Computed values

We ran r2SCAN meta-GGA on LaLuSc4Ru2 (Cm) and found that its volume is 22.9 Å³/atom.

When Y3Tc2Ge3 (Cmcm) is calculated with GGA-PBEsol, the volume is 19.8 Å³/atom.

We ran r2SCAN meta-GGA on Sr2IrTaO6 (P21/c) and found that its volume is 12.6 Å³/atom.

We ran r2SCAN meta-GGA on YTh3 (R-3m) and found that its volume is 32.3 Å³/atom.

We ran r2SCAN meta-GGA on Li2MgO2 (Pbcn) and found that its volume is 9.5 Å³/atom.

When LiFe2Co2P12 (C2/m) is calculated with r2SCAN meta-GGA, the volume is 13.6 Å³/atom.

When YCl3 (C2/m) is measured, the volume is 31.05 Å³/atom (diffraction). We ran r²SCAN+D4 on YCl3 (C2/m) and found that its volume is 30.8 Å³/atom.

When BeAl2Po4 (I-4) is calculated with r²SCAN+rVV10, the volume is 31.5 Å³/atom.